{"compound": "EuPtGe", "space_group": "P213", "method": "r2SCAN", "average volume per atom [Å3/atom]": 23.2, "observed": "volume 23.38 Å³/atom (diffraction)"}
{"compound": "Na4SnO4", "space_group": "P-1", "method": "r2SCAN", "computed electronic band gap [eV]": 2.75}
{"compound": "AuRhSe2", "space_group": "R-3m", "method": "r2SCAN", "Rh-site Vzz [×10²¹ V/m²]": 6.00, "η of the EFG at Rh": 0.00, "Se-site Vzz [×10²¹ V/m²]": 7.63, "η of the EFG at Se": 0.00}
{"compound": "Ba3Pt4In4", "space_group": "Immm, no. 71", "method": "r2SCAN", "E_f [eV atom⁻¹]": -0.83}
{"compound": "CaFe3Si2O8(OH)", "space_group": "P2_1/c, no. 14", "method": "HSE06", "computed smallest direct gap [eV]": 1.67}
{"compound": "CaScAgAu", "space_group": "F-43m, no. 216", "method": "r2SCAN", "colour parameter L*": 77, "CIELAB a*": 1, "yellowness (b*)": 10, "chroma C*": 10}
{"compound": "Ca6AgIn2", "space_group": "P42/mnm", "method": "r2SCAN", "shear modulus μ [GPa]": 20.7, "elastic modulus [GPa]": 50.4, "ν": 0.22, "calculated density [g cm⁻³]": 3.39, "B [GPa]": 29.9, "universal anisotropy factor AU": 0.16}
{"compound": "Sr2AgIn3", "space_group": "Cm, no. 8", "method": "r2SCAN", "real dielectric function ε1(633 nm)": -3.0, "imaginary relative permittivity (2nk) at 633 nm": 25}
{"compound": "MgTe6O13", "space_group": "R-3, no. 148", "method": "r2SCAN", "B/G": 1.34, "compressional wave velocity [km s⁻¹]": 4.04, "vt [km s⁻¹]": 2.47, "mean sound speed [km s⁻¹]": 2.73, "θ_Debye [K]": 334, "theoretical minimum κL [W/mK]": 0.84}
{"compound": "Sr3Cu2Sb4", "space_group": "C2/m, no. 12", "method": "r2SCAN+rVV10", "elastic modulus c44 [GPa]": 15.9, "elastic modulus c55 [GPa]": 29.6, "elastic modulus c66 [GPa]": 16.6, "elastic modulus c15 [GPa]": -1.4, "elastic modulus c25 [GPa]": -14.9, "elastic modulus c35 [GPa]": -7.5}
{"compound": "BaB2H6", "space_group": "R3m, no. 160", "method": "r2SCAN+rVV10", "E above hull [meV/atom]": 40, "E_coh per atom [eV atom⁻¹]": 3.66, "calculated density [g cm⁻³]": 2.75}
{"compound": "PdGa2Br8", "space_group": "C2/m, no. 12", "method": "r2SCAN+rVV10", "computed electronic band gap [eV]": 1.62}
{"compound": "hydrazine bisborane (H10B2N2)", "space_group": "Pc, no. 7", "method": "r2SCAN+rVV10 shifted to the HSE06 gap", "direct-transition absorption onset at α = 1 × 10⁴ cm⁻¹ [eV]": 7.81, "computed absorption threshold measured from the band-gap energy [eV]": 0.31, "direct-transition absorption onset at α = 10 × 10⁴ cm⁻¹ [eV]": 7.99, "direct optical absorption coefficient α at λ = 589 nm [per μm]": 0.00, "photovoltaic efficiency limit of a 0.5 μm film from direct optical transitions [%]": 0.0}
{"compound": "ScHf3", "space_group": "Imm2, no. 44", "method": "r2SCAN", "interband ε2 at 0.5 eV": 43, "interband ε2 at 0.75 eV": 41, "interband ε2 at 1 eV": 37, "interband ε2 at 1.25 eV": 26, "interband ε2 at 1.5 eV": 22, "interband ε2 at 2 eV": 21}
{"compound": "La2YS3", "space_group": "P-3m1, no. 164", "method": "r2SCAN", "interband ε2 at 3 eV": 1.7, "interband ε2 at 5 eV": 3.5}
{"compound": "Sc3RuRh2Ge3", "space_group": "Amm2", "method": "r2SCAN", "real dielectric function ε1(633 nm)": 5.3, "imaginary relative permittivity (2nk) at 633 nm": 13}